First-principles data

Y2CoPtB (P4/mmm), -1.5% biaxial strain in the (110) plane by MACE-MPA-0 (machine-learned potential) (remark: without LO-TO splitting) → highest Γ-point phonon frequency 760 1/cm
Mg-Cu-In compound Mg3Cu2In (P4/mmm, No. 123), on the lattice of Mg3Au2In by MACE-MPA-0 (machine-learned potential) (remark: without LO-TO splitting) → highest Γ-point phonon frequency 235 1/cm
NbMoSi4 (C2/m), at 1.5 GPa by DFT-PBEsol (remark: without LO-TO splitting) → highest Γ-point phonon frequency 400 1/cm
In3Ga3S3Te2Se (P31m, No. 157) by r²SCAN+D3(BJ) (remark: without LO-TO splitting) → highest Γ-point phonon frequency 285 1/cm
In2AlAs2Sb (Imm2, No. 44) by PET-OMat-S (machine-learned potential) (remark: without LO-TO splitting) → highest Γ-point phonon frequency 316 1/cm
In4GaP3Sb2 (R3m, No. 160), at 8 GPa by DFT-PBEsol (remark: without LO-TO splitting) → highest Γ-point phonon frequency 361 1/cm
Pb4SSeTe2 (R3m) by DFT-PBEsol (remark: without LO-TO splitting) → highest Γ-point phonon frequency 240 1/cm
calcium aluminum tantalum oxide Ca2AlTaO6 (R-3, No. 148) by DFT-PBEsol (remark: without LO-TO splitting) → highest Γ-point phonon frequency 850 1/cm
B3 MgTe by DFT-PBEsol (remark: without LO-TO splitting) → highest Γ-point phonon frequency 239 1/cm [lab value: MgTe (phase not stated): zone-centre TO phonon 235 cm⁻¹ (300 K, Raman spectroscopy)]
La-In compound La3In2 (Immm, No. 71), -1.2% biaxial strain in the (010) plane by PET-OMAD-S (machine-learned potential) (remark: without LO-TO splitting) → highest Γ-point phonon frequency 155 1/cm
cadmium telluride CdTe, +3% shear strain between [001] and [110] by optB88-vdW (remark: doubtful: the differences between the cells may be largely numerical noise or rounding; without LO-TO splitting) → highest Γ-point phonon frequency 134 1/cm [lab value: unstrained CdTe (F-43m): highest zone-centre phonon 141 cm⁻¹ (Raman scattering)]
Sc2SbAsO6 (R3m, No. 160) by DFT (r2SCAN) (remark: without LO-TO splitting) → highest Γ-point phonon frequency 762 1/cm
Al5PBi2Sb2 (R3m, No. 160), +1.6% biaxial strain in the (0001) plane, other dimensions held by PET-OMat-S (machine-learned potential) (remark: without LO-TO splitting) → highest Γ-point phonon frequency 398 1/cm
RbY2TlS4 (P-6m2) by PET-OMAD-S (machine-learned potential) (remark: without LO-TO splitting) → highest Γ-point phonon frequency 308 1/cm
silver copper oxide AgCu3O2 (P2, No. 3), on the lattice of InCu3O2 by MACE-MPA-0+D3(BJ) (machine-learned potential) (remark: doubtful: it relaxed to a cell whose proportions differ from the given one's by over 8%; without LO-TO splitting) → highest Γ-point phonon frequency 583 1/cm
ordered In0.5Al0.5Ge (P4/mmm, No. 123), on the lattice of InAlSn2 by DFT (r2SCAN) (remark: without LO-TO splitting) → highest Γ-point phonon frequency 187 1/cm
CS2 (Cmce, No. 64), at 3 GPa by DFT (LDA) (remark: without LO-TO splitting) → highest Γ-point phonon frequency 1545 1/cm [lab value: CS2 (Cmce) at ambient pressure: highest zone-centre phonon 1530 cm⁻¹ (ATR infrared)]
MgScAu2Si2 (P-6m2) by MACE-MPA-0 (machine-learned potential) (remark: without LO-TO splitting) → highest Γ-point phonon frequency 270 1/cm
Ca-Ir-Sn compound CaIrSn (P4/nmm, No. 129), +3% biaxial strain in the (001) plane by DFT (r2SCAN) (remark: without LO-TO splitting) → highest Γ-point phonon frequency 209 1/cm
Nb2TiSiC4 (P3m1, No. 156) by PET-OMat-S (machine-learned potential) (remark: without LO-TO splitting) → highest Γ-point phonon frequency 695 1/cm
full-Heusler CrCo2Al, -1% biaxial strain in the (001) plane by PET-OMat-S (machine-learned potential) (remark: without LO-TO splitting) → highest Γ-point phonon frequency 353 1/cm
Hf-Ti-Mn compound HfTi4Mn (C2/m, No. 12), -1.2% biaxial strain in the (001) plane by DFT-PBEsol (remark: without LO-TO splitting) → highest Γ-point phonon frequency 293 1/cm
magnesium silver chloride MgAgCl3 (R-3, No. 148) by PET-OMAD-S+D3(BJ) (machine-learned potential) (remark: without LO-TO splitting) → highest Γ-point phonon frequency 306 1/cm
β-BeO by DFT-PBEsol (remark: without LO-TO splitting) → highest Γ-point phonon frequency 968 1/cm [lab value: BeO (bromellite, P63mc): highest zone-centre phonon 1097 cm⁻¹ (Raman)]